## Bi3 Nb2 Ta1 in I4_1md
r2SCAN results
lowest zone-center optical phonon frequency (negative if imaginary): 33.23 cm-1

## YRhP in P-62m
r2SCAN+SOC results
electronic DOS in a window of about ±0.2 eV centered on the Fermi energy: 0.651 states/eV per atom

## Br2 Nb1 S2 in P-1
HSE06+D3(BJ) results
volume per atom: 23.1 Å³/atom

## Ca3 Ge1 O1 in Imma, +0.75% biaxial strain in the (001) plane
PBEsol results
remark: doubtful: the gap is so narrow that the bands may be crossed or inverted
calculated energy gap: 0.02 eV
measured: Ca3 Ge1 O1 (Imma): optical gap = 0.8 eV (from a Tauc plot for a direct gap, at room temperature, by diffuse reflectance, on a pressed powder)